crystal, space group, system, functional, remark, result, observed
LaCoAlGa, Cmc21, on the lattice of YCoAlGa, TM, -, average DOS within approximately ±0.2 eV of the Fermi level 0.532 states/eV per atom, -
MoSe2, #187, under 1 GPa, HSE06+D3, -, calculated smallest direct gap 2.045 eV; 50th-percentile optical transition energy 4.846 eV, "MoSe2 (P63/mmc) at ambient pressure: smallest direct gap = 1.57 eV (300 K, A exciton transition energy, exciton binding not added)"
Sb6TeSe3, Pm, +2.4% biaxial strain in the (100) plane, DFT (r2SCAN), -, average DOS within approximately ±0.2 eV of the Fermi level 0.382 states/eV per atom; E_strain 6.177 meV per atom; direction-averaged in-plane stress σip (positive for tension) 1.395 GPa, -
C3Ge3Si2, #160, -, DFT (PBEsol), -, mean atomic volume 14.5 Å3/atom, -
MnPdP, #129, -, PBEsol+DMFT, -, calculated VBM–CBM gap 0.00 eV, -
La2Cu2S5, #84, -, PET-OMat-S (machine-learned potential), -, Hill-averaged shear modulus GH 21.36 GPa; VRH Young's modulus 57.78 GPa; single-crystal elastic constant C11 94.22 GPa; single-crystal elastic constant C12 54.42 GPa; single-crystal elastic constant C13 39.36 GPa; single-crystal elastic constant C33 135.9 GPa, -
MnPd2PtNi4, #123, -, hybrid DFT (HSE06), doubtful: it includes the strain energy of another functional's geometry, formation energy per atom -0.26 eV per atom, -
Al4SiO4, #36, -, DFT (PBEsol), -, 50th-percentile optical transition energy 5.508 eV, -
BaCdAsF, #129, uniaxial [001] strain of +0.75%, hybrid DFT (HSE06), -, calculated smallest direct gap 1.720 eV; harmonic mean of the directional hole effective masses 0.413 m0, -
MgVF6, #123, P4/mmm atomic arrangement with 33% mixed pairs, CHGNet 0.3.0 (machine-learned potential), -, energy relative to the Fm-3m ordering 125.0 meV per atom, -
LaCr2Si2, #139, "+1.6% [110] uniaxial strain, lateral dimensions fixed", PBEsol+DMFT, -, largest persistent d-electron local moment in the paramagnet 2.586 μ_B; largest instantaneous d-shell magnetic moment 3.128 μ_B, -
B2Al2NP3, #156, uniaxial [11-20] strain of -1%, PET-OMat-S (machine-learned potential), -, mean atomic volume 13.5 Å3/atom, -
ordered ZrAuAl1.5Ga0.5, #69, -, DFT (r2SCAN), -, formation energy per atom -0.60 eV per atom, -
Zn2SeTe, Pmmn, -, hybrid DFT (HSE06), -, calculated VBM–CBM gap 0.00 eV, "ZnSe0.5Te0.5 (alloy, F-43m): band gap = 2.3 eV"
MnNi5Zn6, Immm, -, DFT (PBEsol), -, bulk elastic modulus 160 GPa, -
Y3Ir2AgIn3, #189, under 8 GPa, optB88-vdW, -, mean atomic volume 20.4 Å3/atom, -
NbMoSi2C4, P3m1, -, hybrid DFT (HSE06), doubtful: it includes the strain energy of another functional's geometry, formation energy per atom 0.13 eV per atom, -
Zr2MnCu, #139, -, RPA@r2SCAN, -, ΔE relative to the P4/mmm ordered structure (33% unlike pairs) 19.53 meV per atom, -
C3H6N8, #2, under 1.5 GPa, DFT-LDA, -, calculated VBM–CBM gap 3.86 eV, -
Mn4PAs3, Pm, +2.4% uniaxial strain along [001], hybrid DFT (HSE06), -, average DOS within approximately ±0.2 eV of the Fermi level 0.389 states/eV per atom; degree of spin polarisation around EF -18.19 %; maximum spin magnetic moment on a single atom 3.264 μ_B, -
FeCo2PtN, #123, (001) in-plane biaxial strain of +2%, DFT-LDA, -, total magnetic moment per atom 1.12 μB/atom, -
Mg4RuAu3, #123, -, BEEF-vdW, -, average DOS within approximately ±0.2 eV of the Fermi level 0.576 states/eV per atom, -
MgCu2SiSSe3, #1, P1 atomic arrangement with 50% mixed pairs, SevenNet-l3i5 (machine-learned potential), -, formation energy per atom -0.57 eV per atom, -
Sr2AuAl, #160, -, MS-PBEl, -, calculated VBM–CBM gap 0.00 eV, -
KAgPtF6, #149, (0001) in-plane biaxial strain of -2%, DFT-LDA, -, calculated smallest direct gap 2.000 eV, -
WPt2Co, Cmcm, -, DFT (r2SCAN), doubtful: it includes the strain energy of another functional's geometry, formation energy per atom -0.13 eV per atom, -
Os2Fe4GaSn, Amm2, -, DFT-LDA, -, total magnetic moment per atom 1.11 μB/atom, -
Ti4Pt5Al, #123, at the lattice parameters of Ti4Ru5Al, DFT (PBEsol), -, average DOS within approximately ±0.2 eV of the Fermi level 1.002 states/eV per atom, -
tetragonal SrZrO3, -, under 3 GPa, DFT-LDA, -, effective mass of electrons 0.70 m0, -
CH6F6N3Bi, #166, -, rVV10, -, lowest zone-center optical phonon frequency (negative if imaginary) 36.95 cm⁻¹, -
half-Heusler TiNiSn, #216, -, DFT (PBEsol), -, "ν_VRH 0.273; polycrystalline P-wave velocity 5.656 km/s; speed of sound (shear waves, polycrystal) 3.160 km/s; θD from elastic constants 408.6 K", "Poisson's ratio = 0.271 (half-Heusler, polycrystal, RUS), Debye temperature = 417 K (calorimetric, low-temperature specific heat)"
CaGa4O7, #15, -, MS-B86bl, -, calculated smallest direct gap 3.096 eV, -